FeSi22O44(PO4) in P1
functional: DFT (r2SCAN)
Young's modulus: 91 GPa

orthorhombic CdP₂Si in No. 33
functional: the study of doping limits (r2SCAN, against HSE06's band edges)
p-type doping limit above the valence-band top: -0.05 eV
n-type doping limit below the conduction-band bottom: 0.23 eV
higher doping limit: 0.23 eV

Ba2MgO2F2 in I4/mmm
functional: DFT (r2SCAN)
net moment: 0.00 μB per atom

cubic Al₇Cu₂₄Sc in No. 221
functional: DFT (r2SCAN)
volume: 12.3 Å³ per atom

rhombohedral BO₂Tl in No. 167
functional: DFT (r2SCAN)
volume: 15.7 Å³ per atom
observed: BO2Tl (P41): volume = 15.91 Å³/atom (diffraction)

Ti2GaN in P63/mmc, (10-11) surface
functional: DFT (r2SCAN)
surface energy: 2.01 J/m²

cubic As₇Ga₈P in No. 216, (100) slab
functional: DFT (r2SCAN)
surface energy: 1.00 J/m²

monoclinic AlH₆K₃ in No. 14
functional: HSEsol
volume: 14.9 Å³ per atom

tetragonal AlCu₅S₄ in No. 82
functional: hybrid DFT (HSE06)
calculated band gap: 2.38 eV

BaZrO3 in I4/mcm
functional: HSEsol
volume: 14.4 Å³ per atom
observed: BaZrO3 (Pm-3m): volume = 14.73 Å³/atom (diffraction)

tetragonal Pt₅Sn₅Ta₄ in No. 82
functional: DFT (r2SCAN)
volume: 21.5 Å³ per atom

orthorhombic CsGa₄Sb₂Si₈Zr₁₄ in No. 71
functional: DFT (r2SCAN)
volume: 20.1 Å³ per atom

rhombohedral Ir₂Se₃Si₃ in No. 148
functional: hybrid DFT (HSE06)
calculated band gap: 1.65 eV

NaCa3GaAs2Te2 in P21/c
functional: r2SCAN+rVV10
density: 4.22 g/cm³
energy above competing phases: 37 meV/atom
cohesive energy: 3.75 eV/atom

tetragonal CaNi₈Zn₄ in No. 139
functional: DFT (r2SCAN)
bulk modulus: 146 GPa

half-Heusler HfPtSn
functional: r2SCAN+rVV10
density: 12.93 g/cm³
energy above competing phases: -221 meV/atom
cohesive energy: 6.51 eV/atom

tetragonal O₄₈Pb₁₆PdTi₁₁Zr₄ in No. 107
functional: r2SCANh
calculated band gap: 2.29 eV

K2BaGaTaN4 in Pnna
functional: DFT-PBEsol
volume: 18.7 Å³ per atom

tetragonal FeNi₃ in No. 139
functional: DFT (r2SCAN)
volume: 10.8 Å³ per atom
observed: FeNi3 (Pm-3m): volume = 11.14 Å³/atom (diffraction)

tetragonal AlFe in No. 123
functional: DFT (r2SCAN)
shear modulus: 82 GPa
Young's modulus: 206 GPa
observed: AlFe (B2, Pm-3m): Young's modulus = 250 GPa (polycrystal, typical value for 40-49 at.% Al)

trigonal AlCaGaN₄Si in No. 144
functional: DD-r2SCANH with spin-orbit coupling
excess of the least direct gap over the band gap by DD-r2SCANH: 0.03 eV

tetragonal ReSi₄W₇ in No. 99
functional: DFT (r2SCAN)
net moment: 0.00 μB per atom

orthorhombic Co₂MoSi₂Ti in No. 31
functional: DFT (r2SCAN)
volume: 12.5 Å³ per atom

tetragonal Ir₄Zn in No. 87, (101) slab
functional: DFT (r2SCAN)
surface energy: 2.62 J/m²

rhombohedral HfO₂₈Pa₄Si₃V₄ in No. 146
functional: DFT (r2SCAN)
volume: 18.8 Å³ per atom

monoclinic Nb₂O₅ in No. 15
functional: hybrid DFT (HSE06)
volume: 13.8 Å³ per atom
observed: volume = 11.91 Å³/atom (diffraction)

tetragonal BiO₄P in No. 88
functional: DFT (r2SCAN)
volume: 11.8 Å³ per atom
observed: BiO4P (P21/m): volume = 13.44 Å³/atom (diffraction)

Y2FeSbO7 in Imma
functional: r2SCAN+U
density: 5.79 g/cm³
energy above competing phases: -2 meV/atom
observed: Y2FeSbO7 (pyrochlore, Fd-3m): density = 5.811 g/cm³ (powder, calculated from X-ray cell)

trigonal Co₃GeMn₂ in No. 164, hydrogen in an interstitial position (Hᵢ)
functional: DFT (r2SCAN)
binding energy of one added H atom: 0.00 eV
volume that one added H atom takes up: 3.9 Å³
change of the cell's net moment with one H atom added: 1 μB
net moment lost on adding one H atom: -1.00 μB

rhombohedral CaF₁₂Ta₂ in No. 148
functional: r2SCAN+rVV10
bulk modulus: 19 GPa

monoclinic Be₂CdMg₂Te₅ in No. 4
functional: an optimally tuned hybrid (PBE-based)
tuned share of exact exchange at short range: 39.8 %
spread of the Wannier function that it's tuned on: 2.85 Å²

Sr6Fe4O13 in Cmmm
functional: r2SCAN+U
density: 5.23 g/cm³
energy above competing phases: 2 meV/atom